Simulation summary

[DFT (LDA)] Ti4Ge2SnPb (P2/m, No. 10): density of states N(E) averaged over approximately E_F ± 0.2 eV = 0.641 states/eV per atom
[DFT-r2SCAN] MgCd2Zn2O5 (I-4m2, No. 119), -0.8% biaxial strain parallel to (001): strong-absorption onset (α = 10 μm⁻¹) = 2.592 eV, power reflection coefficient at 589 nm = 13.04 %, RI at 589 nm = 2.048, extinction coefficient κ (λ = 589 nm) = 0.361, RI at 193 nm = 1.924, extinction coefficient κ (λ = 193 nm) = 0.569
[DFT-r2SCAN] CuTa2O6 (P42/mnm), -4.5% uniaxial strain along [110], other dimensions held: net magnetic moment μ = 0.11 μB/atom
[DFT-HSE06] BiGa2AlN4 (Fmm2): density ρ = 6.880 g/cc, average distance from each atom to its closest neighbor = 1.974 Å
[r2SCAN+D3(BJ)] C10H12N2O8S2 (P-1), at 0.5 GPa: a = 6.731 Å, lattice parameter b = 6.833 Å, c-axis lattice parameter = 7.836 Å, density ρ = 1.747 g/cc, average distance from each atom to its closest neighbor = 1.184 Å, minimum distance from H to its nearest neighbors = 1.038 Å
[DFT-PBEsol] WRu3O8 (C2/m, No. 12), pressure: 5 GPa: average volume per atom = 10.4 Å³ per atom
[DFT-HSE06] InGa4AlP6 (Pmm2, No. 25): computed minimum direct band gap = 2.255 eV, m_h* (harmonic average over directions) = 0.271 m0
[DFT-PBEsol] CuVF6 (R-3, No. 148): average volume per atom = 12.1 Å³ per atom
[r2SCAN+rVV10] ReTe2 (P63/mmc, No. 194): average volume per atom = 26.4 Å³ per atom
[DFT-r2SCAN] Cu2ZnO4 (I41/a), +2.4% biaxial strain in the (001) plane: average volume per atom = 9.9 Å³ per atom
[PET-OMat-S (machine-learned potential)] TaReGe (P-62m, No. 189): Voigt–Reuss–Hill shear modulus = 75.64 GPa, Young's modulus E in the Hill approximation = 204.3 GPa, elastic stiffness constant C11 = 342.8 GPa, elastic stiffness constant C12 = 175.2 GPa, elastic stiffness constant C13 = 202.8 GPa, elastic stiffness constant C33 = 234.7 GPa
[MN12-SX] fcc Ir: computed electronic band gap = 0.00 eV [measured: band gap = 0 eV (fcc, a metal, no gap)]
[DFT-PBEsol] Na4HgP2 (R-3m), -1.5% uniaxial strain along [0001]: a = 4.985 Å, c-axis lattice parameter = 25.01 Å, density ρ = 3.281 g/cc, average distance from each atom to its closest neighbor = 2.667 Å, minimum distance from Hg to its nearest neighbors = 2.373 Å, longest Hg bond length in the first coordination shell = 2.373 Å [measured: unstrained Na4HgP2 (R-3m): a = 5.008, c = 25.447 Å (diffraction)]
[DD-r2SCANH] YOBr (R-3m, No. 166), constrained to the YOCl lattice: computed electronic band gap = 5.87 eV
[DFT-PBEsol] Ti4NbCo5 (P4/mmm, No. 123): a = 2.873 Å, c-axis lattice parameter = 15.46 Å, density ρ = 7.535 g/cc, average distance from each atom to its closest neighbor = 2.517 Å, minimum distance from Ti to its nearest neighbors = 2.451 Å, longest Ti bond length in the first coordination shell = 3.032 Å
[r2SCAN+D3(BJ)] SnS2 (R-3m, No. 166): conduction-band effective mass = 0.50 m0
[PET-OMat-S (machine-learned potential)] CuGa4AlTe8 (P-42m, No. 111), uniaxial strain ε = +3% along [001]: strain energy E_s = 2.823 meV per atom, uniaxial stress (tension positive) = 0.983 GPa
[DFT-r2SCAN] La4SnSbTe2 (P2/m, No. 10), constrained to the La4SnAsTe2 lattice: density of states N(E) averaged over approximately E_F ± 0.2 eV = 0.314 states/eV per atom, Voigt–Reuss–Hill shear modulus = 32.54 GPa, Young's modulus E in the Hill approximation = 83.34 GPa, ν_VRH = 0.281, longitudinal sound speed in the polycrystalline material = 4.062 km/s, polycrystalline shear wave velocity = 2.243 km/s
[DFT-r2SCAN] MnFe3Co2 (Pm, No. 6): net magnetic moment μ = 2.55 μB/atom
[DFT-PBEsol] BaSrCuO2F2 (Cmcm, No. 63): compression modulus = 94 GPa
[DFT-PBEsol] TiBiO3 (Pm-3m, No. 221) (remark: without LO-TO splitting): top zone-centre optical mode = 538 cm-1
[rVV10] CH8N4O4S (P-1, No. 2), pressure: 2 GPa: average volume per atom = 8.0 Å³ per atom
[r2SCAN+D3(BJ)] AgC6F5 (Cmcm, No. 63): m_h* (harmonic average over directions) = 0.961 m0
[DFT-r2SCAN] BaCaZn2Sn2 (Imm2, No. 44): density of states N(E) averaged over approximately E_F ± 0.4 eV = 0.246 states/eV per atom
[PET-OMat-S (machine-learned potential)] CdSe (P63/mmc, No. 194): Voigt–Reuss–Hill shear modulus = 8.68 GPa, Young's modulus E in the Hill approximation = 24.86 GPa, elastic stiffness constant C11 = 80.62 GPa, elastic stiffness constant C12 = 53.70 GPa, elastic stiffness constant C13 = 43.10 GPa, elastic stiffness constant C33 = 103.1 GPa [measured: CdSe (P63mc): shear modulus = 15 GPa (polycrystal, 298 K), Young's modulus = 42.17 GPa (polycrystal, 295 K, from pulse-echo speeds of sound)]
[PBEsol+D3] AgNCO (Cmcm, No. 63), pressure: 4 GPa: computed minimum direct band gap = 1.950 eV
[WC] Mn4CoAl5 (P4/mmm, No. 123), +0.5% biaxial strain parallel to (001): net magnetic moment μ = 0.93 μB/atom
[vdW-DF-cx] Os4O5 (Cmcm, No. 63) (remark: doubtful: it includes the strain energy of another functional's geometry): formation energy from the elements = -0.32 eV per atom
[MEAM (force field)] L12 TiNi3 (Pm-3m, No. 221) (remark: without LO-TO splitting): top zone-centre optical mode = 340 cm-1
[mBJ] BaZnO2 (P4/nmm, No. 129): strong-absorption onset (α = 10 μm⁻¹) = 4.995 eV, power reflection coefficient at 589 nm = 10.54 %, RI at 589 nm = 1.962, extinction coefficient κ (λ = 589 nm) = 0.000, RI at 193 nm = 2.382, extinction coefficient κ (λ = 193 nm) = 0.581
[PET-MAD-S 1.6 (machine-learned potential)] TiAu4 (Pnma, No. 62): Voigt–Reuss–Hill shear modulus = 38.76 GPa, Young's modulus E in the Hill approximation = 105.8 GPa, relative total energy (I4/m phase taken as zero) = 6.12 meV per atom, ν_VRH = 0.365, longitudinal sound speed in the polycrystalline material = 3.355 km/s, polycrystalline shear wave velocity = 1.546 km/s
[DFT-HSE06] Fe7Ir (P4/mmm): density of states N(E) averaged over approximately E_F ± 0.2 eV = 0.347 states/eV per atom, near-E_F spin polarization = -33.41 %, maximum local spin moment = 3.239 μB